pyrite-type RuS2 [Pa-3] (at 3 GPa) was studied in DFT (PBEsol), where its computed min. direct gap equals 0.751 eV. In the lab, RuS2 (Pa-3) at ambient pressure shows a smallest direct gap of 1.85 eV. Within HSE06@PBE, WMo$_{3}$O$_{12}$ [Pm] (-1.5% uniaxial deformation along [100]) is found to have a computed min. direct gap of 3.591 eV. MgZnO2 [Cm] (+2% biaxial strain in the (100) plane) was studied in r2SCAN+rVV10, where its computed min. direct gap equals 2.465 eV. In experiments on MgZnO2 (alloy, P63mc), the band gap is 4.5 eV (film). Within HSE06@PBE, RbAu$_{3}$Se$_{2}$ [P$\bar{3}$m1] (biaxially strained by +2.4% in the (0001) plane) is found to have a computed min. direct gap of 2.521 eV. GeSi$_{3}$O$_{8}$ [P3] was studied in DFT (PBE), where its computed min. direct gap equals 4.799 eV. YGa$_{2}$AlP$_{4}$ [Pm] was studied in HSE06@PBE, where its computed min. direct gap equals 1.857 eV. Sc$_{2}$In$_{3}$AlN$_{6}$ [Pmm2] (under 4 GPa) was studied in AM05, where its computed min. direct gap equals 1.212 eV. Within DFT (PBE), SrBaTi$_{2}$O$_{6}$ [Fm$\bar{3}$m] is found to have a computed min. direct gap of 1.867 eV. As measured, SrBaTi2O6 (alloy, Pm-3m) has a smallest direct gap of 3.96 eV (film, optical transmittance). Mg$_{4}$SSe$_{3}$ [P3m1] was studied in DFT-LDA, where its computed min. direct gap equals 2.522 eV. Within GLLB-SC, AlBN$_{2}$ [P$\bar{6}$m2] is found to have a computed min. direct gap of 5.302 eV. SnSi$_{3}$ [P3m1] was studied in DFT (r2SCAN), where its computed min. direct gap equals 0.346 eV. HfSi$_{3}$C$_{4}$ [P3m1] (under 1.5 GPa) was studied in hybrid DFT (HSE06), where its computed min. direct gap equals 1.613 eV.